Benchmark for C2P4O4S4F4 (P2/c)

Volume: calculated: r2SCAN+rVV10 17.78 Å³/atom | expt.: 18.42 Å³/atom (178 K, diffraction)